DFT results

C14H30Cl2N4O8 [P1] was studied in PET-MAD-S 1.6+D3(BJ) (machine-learned potential) (remark: doubtful: the cell isn't fully relaxed), where its volume equals 8.2 Å³/atom. In the lab, C14H30Cl2N4O8 (P1) shows a volume of 8.63 Å³/atom (293 K, diffraction).
Within r²SCAN+D3(BJ), WMo3S7Se [P3m1] is found to have a volume of 18.2 Å³/atom.
Within DFT (LDA), tetragonal Li$_5$PSe [P4/mmm] is found to have a volume of 14.4 Å³/atom.
trigonal As$_3$Ga$_2$In$_4$N$_3$ [P3m1] (biaxially strained by +2.25% in the (0001) plane) was studied in PET-OMat-S (machine-learned potential), where its volume equals 21.2 Å³/atom.
cubic bismuth nickelate (BiNiO$_3$) [Pm-3m] was studied in SevenNet-l3i5 (machine-learned potential), where its volume equals 11.0 Å³/atom.
Within AM05, cubic AlF$_6$La [Fm-3m] is found to have a volume of 18.0 Å³/atom.
Within PET-MAD-S 1.6 (machine-learned potential), orthorhombic Ba$_3$Sn$_5$ [Cmcm] (biaxially strained by +3% in the (001) plane) is found to have a volume of 37.1 Å³/atom. Experiment gives unstrained Ba3Sn5 (Cmcm) a volume of 34.51 Å³/atom (diffraction).
Within DFT (LDA), AuTlI4 [C2/m] (at 1 GPa) is found to have a volume of 34.3 Å³/atom.
cubic tungsten (W) [Fd-3m] (biaxially strained by +0.75% in the (001) plane) was studied in vdW-DF3-opt2, where its volume equals 16.6 Å³/atom. Experimentally, unstrained W (Im-3m) has a volume of 15.85 Å³/atom (298 K, diffraction).
Within HSEsol, MnFe4Co3 [Pmm2] (remark: doubtful: it relaxed to a cell whose proportions differ from the given one's by over 8%) is found to have a volume of 11.8 Å³/atom.
rhombohedral carbon dioxide (CO$_2$) [R-3c] (pressurized to 1 GPa) was studied in PET-OMAD-S+D3(BJ) (machine-learned potential), where its volume equals 13.1 Å³/atom. In the lab, CO2 (Pa-3) at ambient pressure shows a volume of 14.82 Å³/atom (150 K, diffraction).
Within SevenNet-l3i5 (machine-learned potential), hexagonal C$_2$SeSn$_4$Te [P-6m2] (remark: doubtful: it relaxed to a cell whose proportions differ from the given one's by over 8%) is found to have a volume of 21.2 Å³/atom.